Simulation summary

Compound; Space group; System; expt.; Functional; Theoretical smallest direct gap [eV]
GeSiO4; Cmmm; -1% biaxial strain in the (100) plane; -; GW (G0W0@PBEsol); 5.419
chalcopyrite lithium selenogallate; -; -; band gap 3.4 eV (powder, optical band gap); PBE; 1.923
LaAlH6; R-3m; biaxial ε_∥ = +0.5%, (0001) plane; -; HSE06; 4.132
Al2BN3; P3m1; pressure: 8 GPa; -; mBJ; 5.822
InAl3N4; Cm; -1.5% axial strain in the [010] direction; -; optB88-vdW; 2.280
gallium monosulfide; -; two-dimensional structure, using the GaSe cell parameters; -; PBE; 1.445
Cd2SSe; P-4m2; biaxial ε_∥ = +1.5%, (001) plane; -; PBEsol; 0.642
SnO; -; sheet, +2% uniaxial strain along a shortest lattice vector; -; PBE; 3.036
HgClI; P-4m2; -; -; GW (G0W0@PBE); 1.507
Ba2LaTaO6; C2/m; -; -; PBEsol; 3.735
rocksalt silver(I) bromide; Fm-3m; pressure: 4 GPa; AgBr (phase not stated) at ambient pressure: smallest direct gap 4.44 eV (4.2 K, exciton peak plus binding energy, optical absorption); GW (G0W0@PBE); 3.926
thallium gallium sulfide; P-6m2; -; TlGaS2 (monoclinic, C2/c): smallest direct gap 2.62 eV (single crystal, low temperature, exciton peak plus estimated exciton binding energy, exciton absorption); HSE06; 1.017
AgAlO2; P63/mmc; +4.5% biaxial strain in the (0001) plane; -; SCAN; 3.200
BaZn2CTe; P3m1; -; -; HSEsol; 0.711
ScAl5N6; R32; -; -; PBE; 2.782
Ge3SiO8; R-3; uniaxial [1-100] strain of +1.6%, laterally clamped; -; PBE+D3; 1.260